Formula; Symmetry; Method; Remark; Calculated band gap [eV]; experiment
Nd₄O₉Sr₃; Cc; HSE; 4f levels left out; 5.4; -
Cd₄Te₅Zn; I4̄; HSE; -; 1.6; Cd0.8Zn0.2Te (alloy, F-43m): optical gap 1.57 eV (300 K, transmission cut-on energy, optical transmission)
Sb₄SeTe₅; Cm; HSE06 with spin-orbit coupling; -; 0.0; -
Sr11Lu24HgO48; Imm2; HSE; -; 3.8; -
CsN₃O₄; Pca2₁; HSE; -; 4.6; -
HfO₄Zr; P2₁; HSE; -; 5.7; -
O₁₃V₆; C2/m; HSE; -; 0.0; O13V6 (phase not stated): band gap 0.12 eV (100 K, insulating phase, approximate, angle-integrated photoemission gap, soft X-ray photoemission)
TmAgS2; I41md; HSE; 4f levels left out; 1.9; -
CuScSeS; C2/m; HSE; -; 1.6; -
Bi2TeBr; R-3m; HSE; -; 0.1; -
Ca3Co(CN)3; P63/m; HSE; -; 1.7; -
CuNa₄O₃; Cc; HSE; -; 2.8; -
HgTi(BO3)2; R-3; HSE; -; 3.8; -
BiClO₃Ti; Pnma; HSE; -; 4.3; -
NaSCN; Pnma; HSE; -; 5.3; -
Ba₈CdO₄₈Sr₇Ti₁₆; I4mm; r2SCANh; -; 3.1; -
AsMg₃₂Nb₁₅O₇₂; P3; HSE; -; 5.3; -
B3 AlP; -; GW (G₀W₀@r2SCAN); -; 2.6; band gap 2.45 eV (300 K, indirect absorption edge)
O₈SiSn₆; P6₃mc; r²SCAN; -; 2.1; -
D03 TaW₃; -; r²SCAN; -; 0.0; -
Cd₄S₅Zn; R3m; HSE; -; 2.2; -
F₆Li₂Pd; P4₂/mnm; HSE; -; 4.3; -
N₃TaZn₂; Cmc2₁; DD-r2SCANH with spin-orbit coupling; -; 3.8; N3TaZn2 (alloy, P63mc): band gap 2.4 eV (film, UV-Vis absorption)
Hf₇O₁₆Sr₂; R3̄; DD-r2SCANH with spin-orbit coupling; -; 7.1; -